Simulation summary

According to PBE, rhombohedral Hf5Al2C3 [R-3m, No. 166] (P = 12 GPa) has an electronic density of states near the Fermi level (within about 0.2 eV) of 0.275 states/eV per atom.

Experiment gives unstrained Ni3Sn2S2 (R-3m) a band gap of 0 eV (metallic, no gap). According to PBEsol, shandite Ni3Sn2S2 (-0.5% equibiaxial strain in (10-10)) has a calculated band-gap energy of 0.00 eV.

Experimentally, unstrained AlAs (cubic, F-43m) has a smallest direct gap of 2.95 eV. At the GW (G0W0 from PBE) level, aluminum arsenide (using the AlP cell parameters) shows a calculated minimum direct energy gap of 3.539 eV.

According to PBE, cubic trititanium aluminide [Fm-3m, No. 225] has a magnetic moment of 0.46 μB per atom.

When Si (Fd-3m) is measured, the shear modulus is 65 GPa, the Young's modulus is 165 GPa (bulk), the C11 is 167 GPa, the C12 is 63.9 GPa (diamond, 300 K) and the C44 is 79.6 GPa (diamond, single crystal, pure). At the LDA level, silicon shows a shear modulus (VRH average) of 62.92 GPa, an E_Hill of 154.9 GPa, a C11 of 159.8 GPa, a C12 of 63.91 GPa and a C44 of 75.49 GPa.

At the LDA level, trigonal ordered W0.25Mo0.75Se0.5Te1.5 [P3m1, No. 156] (remark: doubtful: it includes the strain energy of another functional's geometry) shows an E_form of -0.33 eV atom⁻¹.

According to optB88-vdW, Zr2TaNbSi4 [P2/m] (-2% biaxial strain in the (100) plane) has a calculated band-gap energy of 0.00 eV.

According to PBE+D4, Li6MgCl8 [Fm-3m] (-1.5% biaxial strain in the (110) plane) has a calculated minimum direct energy gap of 6.383 eV.

At the vdW-DF-cx level, tetragonal RuCoAl2 [P4/mmm, No. 123] shows an E_form of -0.61 eV atom⁻¹.

According to revPBE, trigonal ordered W0.25Mo0.75N [P-3m1, No. 164] has an electronic density of states near the Fermi level (within about 0.2 eV) of 0.370 states/eV per atom.

At the GFN1-xTB (tight binding) level, orthorhombic GeC3 [Pmm2, No. 25] (remark: doubtful: it relaxed to a cell whose proportions differ from the given one's by over 8%) shows a calculated minimum direct energy gap of 0.277 eV.

As measured, GaP (P63mc) has a band gap of 2.19 eV (nanostructure, film, 10 K, photoluminescence excitation). At the PBEsol level, wurtzite gallium phosphide shows a calculated minimum direct energy gap of 1.288 eV.

According to CHGNet 0.3.0 (machine-learned potential), Y3AlO6 [R3] (+0.8% biaxial strain in the (0001) plane) has a V/N of 13.0 Å³/atom.

At the PBEsol level, orthorhombic ZrWSi2 [Pmmm, No. 47] (P = 9 GPa) shows an electronic density of states near the Fermi level (within about 0.2 eV) of 0.548 states/eV per atom and a Fermi-surface average of vF of 5.491 10⁵ m/s.

At the PBEsol level, monoclinic Cs4V2S5 [Cm, No. 8] (-1.6% equibiaxial strain in (010)) shows a magnetic moment of 0.36 μB per atom.

At the PBEsol level, hcp scandium [P63/mmc, No. 194] shows an electronic density of states near the Fermi level (within about 0.2 eV) of 1.946 states/eV per atom.

At the PET-OMat-S (machine-learned potential) level, orthorhombic BaY2MnO5 [Immm, No. 71] (+0.8% axial strain in the [100] direction) shows a V/N of 14.8 Å³/atom.

At the PBE level, a two-dimensional structure of niobium diselenide shows a cell length a of 3.484 Å, a mean nearest-neighbour distance of 2.615 Å and a geometric thickness (center to center of the outermost atoms) of 3.342 Å.

According to HSE06, a two-dimensional structure of As2SeS2 has a calculated band-gap energy of 2.92 eV.

According to PBEsol, trigonal ordered In0.5Sc0.5N [P3m1, No. 156] (using the InAlN2 cell parameters) has a lowest zone-centre optic mode frequency (negative when imaginary) of 79.75 1/cm and an ε∞ (isotropic average) of 6.497.

According to HSE06@PBE, tetragonal BAlP2 [P-4m2, No. 115] ([110]–[001] shear strain: +1.5%) has a calculated band-gap energy of 1.32 eV.

According to PBE, monoclinic GaAl2P2As [Cm, No. 8] has an E_form of -0.51 eV atom⁻¹.

In the lab, SnSe (orthorhombic, Pnma) shows a density of 6.18 g/cm³. According to rVV10, orthorhombic tin monoselenide [Cmcm, No. 63] has a cell length a of 4.324 Å, a b lattice parameter of 12.00 Å, a lattice constant c of 4.348 Å, a mass density of 5.819 g/cm^3, a mean nearest-neighbour distance of 2.766 Å and a shortest Se–neighbor distance in the first coordination shell of 2.766 Å.

At the PBEsol level, rhombohedral lanthanum scandate [R-3c, No. 167] (P = 4 GPa) shows a direction-averaged hole mass mh (harmonic mean) of 0.813 mₑ.